YNi2 (P6/mmm) by r2SCAN → shear modulus μ 41 GPa, modulus of elasticity 110 GPa
YSb₅O₁₄ (P2₁) by r2SCAN → crystallographic density D_x 6.38 g/cm3, energy above the lowest-energy combination of other phases 40 meV atom⁻¹, cohesion energy 4.58 eV per atom
Sc4Hf3O12 (P-1) by r2SCAN → calculated energy band gap 4.78 eV
LaRuOsSi2 (I-4m2) by r2SCAN → magnetic moment 0.00 μ_B/atom
Al2CS (Pm), (100) surface by r2SCAN → γ_surf 0.96 J/m^2
Al₅Ti₃O₁₃ (P-1) by BEEF-vdW (remark: the magnetic order is undecided) → highest magnetic moment on any atom 0.26 μB, magnetic polarization J 0.00 T, absolute DOS spin polarization at E_F 97 %, energy advantage of parallel spin alignment over the best alternative arrangement 0.0 meV per magnetic atom
Sr₂₃HgSi₈O₄₀ (P4) by r2SCAN → B_0 81 GPa
ordered MgTe₀.₀₈S₀.₉₂ (Immm) by r2SCAN → ΔH_f -1.54 eV per atom
W₂₄N₄₇Cl (P1) by r2SCAN → calculated energy gap including spin-orbit interaction 0.51 eV
CsNd₁₂Co₁₂Si₁₂ (Cmmm) by r2SCAN+rVV10 (remark: 4f moments left out; the magnetic order is undecided) → magnetic moment 0.00 μ_B/atom
Be₃N₂ (triberyllium dinitride) (Pn-3m) by r2SCAN → mean atomic volume 6.7 A^3/atom; vs lab value: Be3N2 (Ia-3): volume = 6.75 Å³/atom (diffraction)
FeCoGe₂ (P2₁), (201) slab by r2SCAN → γ_surf 1.27 J/m^2
Ta₃Mo₂Bi₂ (I4/mmm) by r2SCAN → mean atomic volume 21.2 A^3/atom
LaNd₃Ga₄O₁₂ (Pm), Sn_Ga by the study of a defect in HSE06 (with r2SCAN's lattice and size correction) (remark: 4f levels left out) → HSE06 defect acceptor level above the VBM 5.04 eV, deepest defect level from the nearest band edge (HSE06) 0.42 eV, dopant donor level below the CBM (HSE06) 0.42 eV
LiAg₃O₄ (P-43n) by r2SCAN → B_0 128 GPa
NiOsIr (Imm2) by r2SCAN → shear modulus μ 194 GPa, modulus of elasticity 491 GPa
BaTaO₃ (Pm-3m) by r2SCAN → E_surf for the lowest-energy termination of the most easily formed face 0.50 J/m^2, work function Φ for the most stable facet and termination 1.51 eV
CsRbLa2Th2Ti2O12 (P4mm) by r2SCAN → ΔH_f -3.48 eV per atom
SnTe (stannous telluride) (P6₃/mmc), (0001) slab by r2SCAN+rVV10 → γ_surf 0.39 J/m^2
CaPtO3 (Cmcm), elements: metals by r2SCAN → minimum site-exchange energy of two unlike atoms 4.39 eV
Nb₆I₁₃F (C222₁), (010) slab by r2SCAN+rVV10 → ionization potential 5.27 eV
TaS₅ (P2₁/m) by r2SCAN+D4 → crystallographic density D_x 4.37 g/cm3, energy above the lowest-energy combination of other phases 101 meV atom⁻¹, Fermi-level density of states 0.27 per eV per atom
MoGeSi (P4/nmm) by r2SCAN → magnetic moment 0.00 μ_B/atom
RuC2O2Cl2 (C2/c) by r2SCAN → crystallographic density D_x 2.78 g/cm3, energy above the lowest-energy combination of other phases -40 meV atom⁻¹, cohesion energy 5.17 eV per atom
Pb₂O₃ (dilead trioxide) (R-3) by r2SCAN → crystallographic density D_x 8.61 g/cm3, cohesion energy 3.91 eV per atom; vs lab value: Pb2O3 (P21/c): density = 10.05 g/cm³ (298 K)
HgHf2S4 (P-3m1) by r2SCAN → B_0 24 GPa
Ta₃Pd₄ (P4/mmm) by r2SCAN → B_0 220 GPa
Hf5Tl2B8 (P-6m2) by r2SCAN (remark: with most of the surface rearranged) → equilibrium crystal shape (ECS) elongation 1, largest {hkl} Wulff area fraction 83 %, average surface energy of the equilibrium crystal shape 0.62 J/m^2
MoO(PO4) (P4/n) by r2SCAN+U → B_0 54 GPa
Sr₂Bi₂HfTa₂O₁₂ (Pc) by HSE06 → calculated E_g (direct) 3.69 eV
MgHf7C4N4 (R3m), (01-12) surface by r2SCAN → CH₄ adsorption energy ΔE_ads in the molecular state from r2SCAN -0.15 eV
ordered Hf₁.₅Zr₀.₅O₃ (Cmm2) by LDA → ΔH_f -3.49 eV per atom